Computed values

[PBE+D3(BJ)] InGaSSe (space group R3m, no. 160) (remark: without LO-TO splitting): highest-frequency Γ mode without LO–TO splitting = 293 cm^-1
[PBE+D3(BJ)] Bi3SbS4Br4 (space group Pm, no. 6): hole effective mass (harmonic mean over directions) = 1.029 m0, alloy formation enthalpy from the Pnma parent compounds SbSBr and BiSBr = 0.887 meV atom⁻¹
[DFT (PBEsol)] Co2NiCu (space group I4/mmm, no. 139): net magnetic moment μ = 1.0 μB per atom
[DFT (PBE)] KVH3 (space group Pm-3m), Cr substituting for V, 1 in 8: cell spin magnetic moment = 1 μ_B, max. atomic spin moment ms = 3.584 μ_B
[DFT (PBEsol)] MnVO4 (space group Cmmm, no. 65), Ti-for-vanadium substitution, dopant: Ti, 12.5%: unit-cell parameter a = 6.295 Å, b-axis length = 6.345 Å, lattice constant c = 2.817 Å, average nearest-neighbor distance at the 6-coordinate dopant site = 1.938 Å, relative change in volume per atom = 0.564 %
[DFT (PBEsol)] GeSi2C2Sn (space group P3m1, no. 156): DOS within ~0.4 eV of EF = 0.118 states/eV per atom
[DFT (PBEsol)] MnFeNi6 (space group Fm-3m, no. 225), Zn-for-Mn substitution, sublattice concentration 1/4: unit-cell parameter a = 6.997 Å, average nearest-neighbor distance at the 12-coordinate dopant site = 2.485 Å, relative change in volume per atom = -0.001 %
[DFT (PBEsol)] MgCdInGa3O8 (space group R3m, no. 160), neutral In-on-Ga antisite defect, calculated in a cell of 28 atoms: average nearest-neighbor outward relaxation at the defect site = 0.121 Å, maximum atomic displacement in the host lattice = 0.147 Å
[DFT (PBE)] ordered Si0.5Ge0.5 (space group R3m, no. 160), neutral Ge vacancy (next to 4 Si), calculated in a cell of 32 atoms: average nearest-neighbor outward relaxation at the defect site = -0.142 Å, maximum atomic displacement in the host lattice = 0.263 Å
[rVV10] HfTiGeSi3 (space group C2, no. 5), Sb-for-Ge substitution, dopant: Sb, 25%: DOS within ~0.4 eV of EF = 0.322 states/eV per atom
[hybrid DFT (HSE06)] HfS2, sheet: CBM depth below vacuum = 4.9 eV
[MACE-MPA-0 (machine-learned potential)] pyrochlore In2Ge2O7, neutral O self-interstitial, 44-site supercell, all Δμ = 0 relative to the elemental phases: formation energy = 2.0 eV
[rev-vdW-DF2+U] ScBi2FeO6 (space group R3, no. 146) (remark: not the ground state): max. atomic spin moment ms = 4.230 μ_B
[PBE+D3(BJ)] ordered Mo0.5W0.5S2 (space group P-6m2, no. 187), ε_biaxial = -1%, strain plane (0001): unit-cell parameter a = 3.119 Å, lattice constant c = 12.14 Å
[DFT (PBE)] L12 PtNi3 (space group Pm-3m), (111) surface, 8.3 Å film: DOS within ~0.2 eV of EF = 1.592 states/eV per atom, spin polarization near the Fermi level = -70.14 %, max. atomic spin moment ms = 0.776 μ_B
[DFT (PBE)] BaPtSi (space group P213, no. 198): unit-cell parameter a = 6.706 Å; vs experiment: a = 6.624 Å (single crystal, 293 K, single-crystal X-ray diffraction)
[PET-OMat-S (machine-learned potential)] TiGaSb (space group Fdd2, no. 43), (100) surface plane, slab thickness = 6.6 Å: surface energy per unit area = 1.1 J/m2
[DFT (r2SCAN)] Ge3Si (space group P3m1), P substituting for Si (site 2 of 2), 12.5% P: theoretical energy of the lowest unoccupied state relative to the highest occupied state = 0.000 eV
[AM05] Cd2Zn3S5 (space group R3m), (11-20) surface, 3.9 Å film: CBM depth below vacuum = 3.3 eV
[DFT (r2SCAN)] HfSiSe (space group P4/nmm, no. 129), C-for-Se substitution, (001)-oriented, in-plane biaxial strain of -1%, 1 of 16 sites doped (remark: doubtful): energy of substitution = 3.5 eV
[DFT (PBE)] Mn3Sn (space group P63/mmc, no. 194): net magnetic moment μ = 1.3 μB per atom
[DFT (PBEsol)] tetragonal BaO2 (space group I4/mmm, no. 139): volume = 16 Å^3/atom; vs experiment: volume = 16.33 Å³/atom (diffraction)
[RPBE] WSSe (space group R3m, no. 160), isolated sheet, 1L nanosheet (remark: doubtful): CBM depth below vacuum = 3.1 eV
[DFT (PBE)] Nb2Mn (space group P-3m1), (0001) surface, 5.7 Å film (remark: doubtful): theoretical band gap Eg = 0.0 eV